Calculated properties

With r2SCAN, we obtain for thallium bismuth sulfide (R3̄m, #166) (P = 1 GPa) (remark: doubtful) a static k value of 87.2.
With PBEsol, we obtain for Mg₈SeSTe₆ (Pm, #6) a static k value of 8.0.
Calculations on K₆B₂Sb₂AsP (P1, #1) with r2SCAN yield a static k value of 9.1.
With r2SCAN, we obtain for Ga₃PAsSb (Imm2, #44) (remark: doubtful) a static k value of 14.2.
With r2SCAN, we obtain for Li₂CdSiSe₄ (I4̄, #82) a static k value of 7.9.
Calculations on BaPdO₃ (C2/m, #12) with PBEsol yield a static k value of 18.6.
With PBEsol, we obtain for Cs₂CaMgSb₂ (P4̄m2, #115) a static k value of 11.9.
With PBEsol, we obtain for BiSbO4 (I41/a) (remark: doubtful: two programs disagree under PBEsol) a static k value of 34.8. Measurements on BiSbO4 (C2/c) find a static permittivity of 20.1 (powder, dielectric measurement at 1 MHz).
Calculations on CaSnTi₂O₆ (Amm2, #38) with PBEsol yield a static k value of 21.7.
Calculations on La3Tl3Se2STe3 (Cm) with r2SCAN yield a static k value of 19.7.
With PBEsol, we obtain for Na2SrGeI6 (R3) a static k value of 11.4.
With PBEsol, we obtain for Ba₃SnS₄ (Pmm2, #25) (remark: doubtful) a static k value of 33.4.